First-principles data

Crystal  Symmetry  Case  Theory  Average volume per atom [Å^3/atom]  measured
Cs1 N1 O3  R32, rhombohedral  -  MS-B86bl  26.2  Cs1 N1 O3 (P31): volume 18.00 Å³/atom (diffraction)
Au1 Cu1 V6  Pm-3, cubic  -  r2SCAN meta-GGA  13.5  -
Al3 Hf1 Ni1 Rh2 Ti2  Amm2, orthorhombic  -  r2SCAN meta-GGA  15.2  -
Mg3 O2 S2 Zn1  C2, monoclinic  -  r2SCAN+rVV10  16.0  -
Br2 Sn1  C2/m, monoclinic  -  r2SCAN+rVV10  31.2  -
Bi1 Sb1 Te3  P2/m, monoclinic  -  r2SCAN+D3(BJ)  33.9  -
Ba1 O8 V2 Zr1  P-3m1, trigonal  -  HSE06 hybrid DFT  16.7  -
Mo5 Ta1  Cmmm, orthorhombic  10 GPa  r2SCAN+D3(BJ)-ATM  15.3  -